Calculated properties

Crystal	Symmetry	Case	Method	Remark	Result	measured
monoclinic Ge1 Pb3 Sn1	#8	-	GGA-PBEsol	-	D(E) averaged from about 0.2 eV below to about 0.2 eV above E_F 0.211 states/eV per atom	-
hexagonal close-packed Ni	-	-	GGA-PBEsol	-	V/N 10.4 Å3/atom	Ni (Fm-3m): volume 10.94 Å³/atom (diffraction)
CuAu-ordered Ga2SbAs	P-4m2	+0.8% biaxial strain in the (110) plane	GGA-PBE	-	minimum optical phonon frequency ω_min at the Γ point (imaginary modes negative) 61.20 cm^-1	-
B-Ta2O5	-	(010) plane strained biaxially by +2.25%	optB88-vdW	doubtful	electron effective mass 2.16 m₀	-
MgZnTi2O6	R3	+1% biaxial strain in the (0001) plane	GGA-PBE	-	E(ε) − E(0) 2.305 meV/atom; half-trace of the in-plane stress tensor (compression negative) 3.793 GPa	-
InS	-	sheet, +2.4% uniaxial strain along a shortest lattice vector, other dimensions held	AM05	-	electron effective mass 0.23 m₀	-
CrPO5	P4/n	on the lattice of MoPO5	GGA-PBEsol	-	mean nearest-neighbour (NN) spacing 1.553 Å; average distance from the Cr site to its first coordination shell 1.561 Å	-
orthorhombic Nb1 S8 Ti2 V1	#47	-	GGA-PBE	doubtful: it includes the strain energy of another functional's geometry	ΔH_f -0.96 eV per atom	-